Calculated properties

Formula & Symmetry & System & Functional & Remark & Result & measured \\
\hline
PbHgSe₂ & P3m1 & - & GLLB-SC & - & calculated smallest direct gap 1.225 eV & - \\
TaC & P6̄2m & - & DFT-PBE & - & density of electronic states g(E) within roughly 0.2 eV on either side of the Fermi level 0.639 states/eV per atom; orientationally averaged unscreened plasma frequency 3.052 eV; intraband plasma energy for polarisation parallel to the basal plane 2.985 eV; bare c-axis plasma frequency ωp,c 3.182 eV; direction-averaged ρλ 13.49 10⁻¹⁶ Ω m²; ρλ perpendicular to the c-axis 14.62 10⁻¹⁶ Ω m² & TaC (Fm-3m): plasma energy 7.9 eV (fit to optical phase data) \\
GeScSbSe₄ & I4̄m2 & - & DFT-PBE & doubtful: it includes the strain energy of another functional's geometry & E_f -0.63 eV atom⁻¹ & - \\
In₃Li₅O₄ & C2/m & - & MACE-MPA-0 (machine-learned potential) & doubtful: it relaxed to a cell whose proportions differ from the given one's by over 8% & minimum optical phonon frequency ω_min at the Γ point (imaginary modes negative) -178.9 cm-1 & - \\
ordered Hf₀.₅Zr₀.₅O₂ & P4̄m2 & uniaxial strain ∥ [110]: -0.8% & HSE06@PBE & - & calculated bandgap energy 6.28 eV & - \\
ordered Mo₀.₂₅W₀.₇₅ & Fm3̄m & - & TPSS & doubtful: the k-mesh, or the interpolation on it, may be too coarse & density of electronic states g(E) within roughly 0.2 eV on either side of the Fermi level 0.501 states/eV per atom; Fermi velocity averaged over the Fermi surface 5.301 10⁵ m/s & - \\
ZrSiO₄ & P2 & - & DFT-PBEsol & - & density 3.006 g/cm3; average nearest-neighbor distance 1.715 angstrom; a-axis length 5.606 angstrom; unit-cell edge length b 5.800 angstrom; unit-cell edge length c 9.470 angstrom; lattice parameter β (conventional cell) 99.39 deg & ZrSiO4 (phase not stated): density 4.56 g/cm³ \\
Ti2C & R-3m & -1.5% biaxial strain in the (10-10) plane, other dimensions held & GFN1-xTB (tight binding) & - & elastic strain energy 8.060 meV/atom; half-trace of the in-plane stress tensor (compression negative) -7.706 GPa & - \\